| Formula | Space group | Case | expt. | Theory | Remark | Computed band gap [eV] |
|---|---|---|---|---|---|---|
| LiBaBO3 | P213 | - | - | r2SCAN | - | 4.31 |
| TiVO4 | C222_1, no. 20 | - | - | HSE06 | - | 2.21 |
| AuVO4 | C2/c, no. 15 | - | - | r2SCAN+U | - | 2.09 |
| La2IrTa3O12 | P-31m, no. 162 | - | - | r2SCANh | - | 3.49 |
| Ca20Si8O33(CO3)3 | P1, no. 1 | - | - | HSE06 | - | 4.92 |
| MgWN2 | P-6m2, no. 187 | - | - | r2SCAN | - | 0.19 |
| La7AcZr6N14 | R-3, no. 148 | - | - | r2SCAN | - | 0.00 |
| La6O8(O2) | C2/m, no. 12 | - | - | HSE06 | - | 5.28 |
| Mg2Sc2Ti2O9 | P-3c1, no. 165 | - | - | HSE06 | - | 4.86 |
| Y6Al11GeN18 | P1, no. 1 | - | - | r2SCANh | - | 1.48 |
| CsSr3Cu11AuO16 | C2/m | - | - | HSE06 | - | 2.17 |
| Mg5W2N7 | P-1 | no spin | - | r2SCAN | - | 0.72 |
| KVO3 | Pbcn, no. 60 | - | KVO3 (Pbcm): band gap 3.1 eV (powder, 295 K, diffuse reflectance) | HSE06 | - | 4.77 |
| (AsH3)(H2S)3(As4S4)4 | P1, no. 1 | - | - | HSE06 | - | 2.74 |
| K3NaZr2Te6 | C2/m, no. 12 | - | - | r2SCAN+rVV10 | - | 1.13 |
| Bi2Sb2F15 | P1, no. 1 | - | - | HSE06 | - | 5.37 |
| CoSc10AlTa2Nb10O48 | P1, no. 1 | - | - | HSE06 | - | 3.26 |
| LiReO4 | P-1, no. 2 | - | - | HSE06 | - | 5.47 |
| Sc2HfO5 | P-1, no. 2 | - | - | HSE06 | - | 5.77 |
| K2Sb4O11 | Pmma, no. 51 | - | - | HSE06 | - | 3.66 |
| Bi2Hf24Zr11Ge11O96 | Imm2, no. 44 | - | - | HSE06 | - | 2.19 |
| Ag11Mo(PO4)4 | I-4 | - | - | r2SCAN | - | 0.00 |
| BaTmCuS3 | Pnma, no. 62 | - | - | HSE06 | 4f levels left out | 1.80 |
| BeGeO3 | R-3c, no. 167 | - | - | HSE06 | - | 5.23 |